Within DFT-PBEsol, AuCu3-type YSn3 is found to have a near-Fermi-level density of states (DOS, window half-width ≈ 0.4 eV) of 0.512 states/eV per atom, an arithmetic mean of the Voigt and Reuss shear moduli of 21.40 GPa, an isotropic Young's modulus in the Voigt–Reuss–Hill (VRH) scheme of 57.88 GPa, a C11 of 81.58 GPa, a C12 of 57.00 GPa and a C44 of 31.03 GPa.
Within DFT-HSE06, cubic barium fluoride (space group Fm-3m, no. 225) (under 5 GPa) is found to have a calculated lowest direct bandgap of 9.330 eV. Measurements on BaF2 (Fm-3m) at ambient pressure find a smallest direct gap of 11.0 eV (far-UV reflectance).
Within DFT-PBEsol, SrWS4 (space group I41/a) is found to have an atomic volume of 25 Å3/atom.
alpha-germanium telluride (space group R3m, no. 160) ((0001) in-plane biaxial strain of +2%) was studied in rSCAN, where its elastic strain energy equals 6.194 meV atom⁻¹ and its average in-plane normal stress (+ tensile, − compressive) equals 1.744 GPa.
Within PBE+D3, gold (under 4 GPa) is found to have an atomic volume of 17 Å3/atom. In the lab, Au (Fm-3m) at ambient pressure shows a volume of 16.96 Å³/atom (diffraction).
Within DFT-r2SCAN, Ga2AlAs2Sb (space group I-4m2, no. 119) is found to have an electron band mass of 0.07 mₑ.
Within PBE+D3(BJ), cadmoselite (cadmium selenide) (under biaxial strain of -3% in the (0001) plane, other dimensions fixed) is found to have an electron band mass of 0.07 mₑ. Measurements on unstrained CdSe (P63mc) find an electron mass of 0.13 m_e (mean value).
Within DFT-HSE06, rock-salt MgSe (space group Fm-3m) (at 1.5 GPa) is found to have a calculated E_gap of 2.7 eV. Experiment gives MgSe (zincblende, F-43m) at ambient pressure a band gap of 4.0 eV.